DFT results

With MS2, we obtain for trigonal ordered Si0.5Ge0.5 (P-3m1, trigonal) a volume of 21.3 Å³/atom.
With LDA, we obtain for pyrite-type PbO2 a volume of 12.4 Å³/atom. In the lab, PbO2 (P42/mnm) shows a volume of 13.87 Å³/atom (diffraction).
Calculations on rhombohedral MgHg3S2Se2 (R3m, rhombohedral) with HSE yield a volume of 26.9 Å³/atom.
Calculations on tetragonal GeHf2SiSb2 (P-4m2, tetragonal) with GGA-PBEsol yield a volume of 19.8 Å³/atom.
With HSE, we obtain for monoclinic Li2LaBiTe4 (P2/m, monoclinic) a volume of 30.5 Å³/atom.
Calculations on tetragonal Na2CdSbH (P4/mmm, tetragonal) with vdW-DF2 yield a volume of 22.2 Å³/atom.
Calculations on monoclinic Y4O4IBr3 (Cm, monoclinic) with rVV10 yield a volume of 22.0 Å³/atom.
Calculations on NaCaAlH6 (F-43m) with GGA-PBEsol yield a volume of 9.8 Å³/atom.